First-principles data

crystal; space group; system; observed; functional; remark; result
LaYIn2O6; P4/mmm, tetragonal; -; -; LDA; doubtful: it includes the strain energy of another functional's geometry; formation energy -2.4 eV per atom
fcc Ag; -; -; shear modulus = 29 GPa (fcc), Young's modulus = 75 GPa (fcc), C11 = 124 GPa (fcc, 298 K), C12 = 93.4 GPa (fcc, 298 K), C44 = 46.1 GPa (A1, single crystal, 298 K, adiabatic); MACE-MPA-0 (machine-learned potential); -; "shear modulus (Hill average) 26.23 GPa; Young's modulus (Hill average) 71.15 GPa; elastic constant C11 100.3 GPa; elastic constant C12 73.51 GPa; elastic constant C44 40.98 GPa"
BaCaZr2O6; Pm, monoclinic; -; -; LDA; -; volume 14 Å³ per atom
AgIn2; R3m, rhombohedral; +1.5% uniaxial strain along [11-20]; unstrained AgIn2 (I4/mcm): volume = 22.17 Å³/atom (diffraction); PET-MAD-S 1.6 (machine-learned potential); doubtful: the cells may differ in a second way, such as a distortion that only some of them made, so their differences needn't come from the stated change; volume 23 Å³ per atom
FeCo2Pt; P2/m, monoclinic; -; -; SevenNet-l3i5 (machine-learned potential); -; formation energy -0.1 eV per atom
BaSrHf2O6; P4/mmm, tetragonal; -; -; rev-vdW-DF2; -; calculated smallest direct gap 3.684 eV
NaVO2F2; P21/m, monoclinic; -; -; PBE+U; -; formation energy -2.7 eV per atom
PdTiGe2; Pmm2, orthorhombic; -; -; PBEsol; -; volume 16 Å³ per atom
ScGaAl2O6; R3, rhombohedral; -; -; SevenNet-0 (machine-learned potential); -; "elastic constant C44 82.63 GPa; Poisson's ratio (Hill average) 0.299; longitudinal speed of sound in a polycrystal 8.461 km/s; transverse speed of sound in a polycrystal 4.528 km/s; elastic Debye temperature 702.6 K"
ordered In0.5Ga0.5Se; -; two-dimensional structure, +2.25% biaxial strain in its plane; -; PBE0@PBE; -; calculated band gap 2.4 eV
ordered Cd0.5Zn0.5Te; P3m1, trigonal; -1.5% uniaxial strain along [11-20]; -; bond-order (force field); -; lowest optical phonon at the zone centre (negative if imaginary) 61.46 cm⁻¹
SiPdGe; P4/nmm, tetragonal; -; -; MACE-MPA-0 (machine-learned potential); without LO-TO splitting; highest zone-center phonon frequency 359 cm⁻¹
vacancy-ordered double perovskite Cs2PdBr6; -; -; -; HSE06@PBE; -; calculated smallest direct gap 1.640 eV
CoNi3Si8; Pm-3m, cubic; -; -; PET-OMat-S (machine-learned potential); -; volume 13 Å³ per atom
Hf2SnSiO8; I-4m2, tetragonal; -; -; MACE-MPA-0 (machine-learned potential); -; lowest optical phonon at the zone centre (negative if imaginary) 57.09 cm⁻¹
Al3PAs2; I-4m2, tetragonal; -; -; GFN1-xTB (tight binding); -; "shear modulus (Hill average) 31.34 GPa; Young's modulus (Hill average) 81.52 GPa; elastic constant C11 118.0 GPa; elastic constant C12 31.70 GPa; elastic constant C13 54.47 GPa; elastic constant C33 95.39 GPa"
NbWO4; Cmmm; -; -; PET-MAD-S 1.6 (machine-learned potential); without LO-TO splitting; highest zone-center phonon frequency 716 cm⁻¹
Cs2AuAlI6; P4/mmm, tetragonal; -; -; r²SCAN; -; "density 5.224 g/cm³; mean distance to the nearest neighbour 3.057 Å; lattice constant a 5.767 Å; lattice constant c 11.96 Å; mean distance from the Al site to its 6 nearest neighbours 2.816 Å"
Ge2Ga2O5; P-3m1; at 1.5 GPa; -; HSE06@PBE; -; calculated band gap 1.4 eV
Au2CuSn; F-43m, cubic; at 1.5 GPa; -; optB86b-vdW; -; volume 18 Å³ per atom
In3Ag5; Pm, monoclinic; -; -; SevenNet-0 (machine-learned potential); without LO-TO splitting; highest zone-center phonon frequency 135 cm⁻¹
awaruite (Ni3Fe); -; -; -; PBE; -; bulk modulus 197 GPa
KNaH2S2; Pm, monoclinic; -; -; PBE; without LO-TO splitting; highest zone-center phonon frequency 2570 cm⁻¹
Na2PO8I; P3; -; -; PBEsol; doubtful; "mean distance to the nearest neighbour 1.756 Å; lattice constant c 10.63 Å; mean distance from the I site to its 4 nearest neighbours 1.782 Å"